Simulation summary

- (001)-oriented MnP-type MoAs surface, 9.6 Å slab: DFT-PBE work function 4.63 eV
- (100)-oriented tetragonal CuBaSbF surface (P4/nmm), 4.5 Å slab: DFT-PBE work function 3.81 eV
- Nb₂C, (10-10) surface slab, thickness of about 8 Å, with substitution of the outermost Nb by W: DFT (LDA) work function 3.97 eV
- (110)-oriented tetragonal CuFe surface (P4/mmm), 7.0 Å slab: DFT-PBE work function 4.21 eV
- (110)-oriented tetragonal CuAgTi₄ surface (P4/mmm), 8.2 Å slab: DFT-PBEsol work function 3.97 eV
- (010)-oriented orthorhombic MoTi surface (Cmmm), 6.9 Å slab: DFT-PBEsol work function 4.77 eV
- CuScAsCl (R3m), sheet, 2 layers: optB88-vdW (remark: doubtful) work function 3.92 eV
- (010)-oriented MnP-type SnPd surface, 3.9 Å slab: DFT-PBE work function 4.39 eV
- (11-20)-oriented hexagonal AgCo surface (P-6m2), 5.3 Å slab: WC work function 4.18 eV
- (001)-oriented cubic MnTe₂ surface (Pa-3), 12.8 Å slab: DFT (LDA) work function 4.91 eV
- (11-20)-oriented hexagonal ordered W₀.₅Mo₀.₅C surface (P-6m2), 8.7 Å slab: BLYP work function 3.92 eV
- (110)-oriented MoSi2-type AlAu₂ surface (I4/mmm), 9.4 Å slab: DFT-PBE work function 4.66 eV
- MoSTe (R3m), sheet, 2 layers: DFT (LDA) (remark: doubtful) work function 5.99 eV
- TaCo2Al (P4/mmm), (110) surface, 3.9 Å film: DFT-r2SCAN work function 4.42 eV
- (110)-oriented tetragonal Ti₂CN surface (P4/mmm), 10.7 Å slab: PW91 work function 3.41 eV
- hexagonal WO3 (P6/mmm), (11-20) surface, 4.9 Å film: BLYP work function 5.70 eV; vs measured: WO3 (phase not stated): work function 6.7 eV (approximate, oxide layer formed on WSe2)
- (11-20)-oriented hexagonal SiC surface (P6₃/mmc), 7.1 Å slab: DFT-PBE work function 5.33 eV; vs measured: SiC (4H, P63mc): work function 4.5 eV
- (010)-oriented orthorhombic Al₄WTi surface (Amm2), 9.6 Å slab: DFT-PBE work function 4.31 eV
- Ta2VC3 (Immm), (010) surface, 6.5 Å film: DFT-PBEsol work function 3.74 eV
- rhombohedral C (R-3m), freestanding sheet, layer count 1: SCAN (remark: doubtful) work function 4.28 eV; vs measured: C (P63/mmc): work function 4.8 eV (film, 7 layers, Kelvin probe force microscopy in ultra-high vacuum)
- CoCuSi2 (Pmn21), (100) surface, 10.2 Å film: DFT-PBEsol work function 4.65 eV
- Ag₃Au, (0001) surface slab, thickness of about 9 Å, with substitution of the outermost Ag by Mg: DFT-PBEsol work function 4.24 eV
- TiCoSi (Pnma), (010) surface, 5.5 Å film: DFT (LDA) work function 4.62 eV
- FeCo2 (P-6m2), (11-20) surface, 6.1 Å film: DFT-r2SCAN work function 4.30 eV
- FeNi, (001) surface slab, ~8 Å thick ({311} of the parent cubic lattice): DFT-r2SCAN work function 4.11 eV
- (100)-oriented monoclinic TaAsP surface (C2/m), 4.0 Å slab: DFT-r2SCAN work function 5.33 eV
- (010)-oriented orthorhombic NbZrHfN₃ surface (Imm2), 8.9 Å slab: DFT-PBEsol work function 2.50 eV
- (010)-oriented orthorhombic PdTiSi₂ surface (Pmc2₁), 14.3 Å slab: DFT-PBEsol work function 4.72 eV
- lautite (CuAsS) (Pnma), (001) surface, 10.7 Å film: RPBE work function 4.71 eV
- (001)-oriented FeB-type TiSi surface, 5.0 Å slab: DFT-PBE work function 4.30 eV
- SnZrS₂TeSe, freestanding sheet: DFT-PBE (remark: doubtful) work function 5.76 eV
- (100)-oriented tetragonal Ga₃Zr surface (I4/mmm), 3.9 Å slab: DFT-r2SCAN work function 3.96 eV